DFT results

With PET-OMAD-S+D3(BJ) (machine-learned potential), we obtain for BiAsSb6Se12 (Pm) (-1% biaxial strain in the (001) plane) a volume of 24.4 Å³ per atom.
Calculations on Ge2Ga2Te5 (P-3m1) with DFT-LDA yield a volume of 25.8 Å³ per atom.
Calculations on CuCoTi2 (P4/mmm) (-0.5% (100) biaxial strain) with EAM (force field) yield a volume of 14.4 Å³ per atom.
With GFN1-xTB (tight binding), we obtain for InGaAlP3 (Imm2) a volume of 23.1 Å³ per atom.
Calculations on FePtNaO3 (Fddd) with PBE+U yield a volume of 11.8 Å³ per atom.
In experiments on TiF2 (Fm-3m), the volume is 11.42 Å³/atom (diffraction). Calculations on TiF2 (Fm-3m) with PET-OMat-S (machine-learned potential) yield a volume of 11.7 Å³ per atom.
Calculations on In3Ga2AlP6 (P3m1) (-1.2% biaxial strain in the (0001) plane) with GFN1-xTB (tight binding) yield a volume of 23.6 Å³ per atom.
Calculations on TiMn6Al3As3 (P-6m2) with GGA-PBEsol yield a volume of 13.5 Å³ per atom.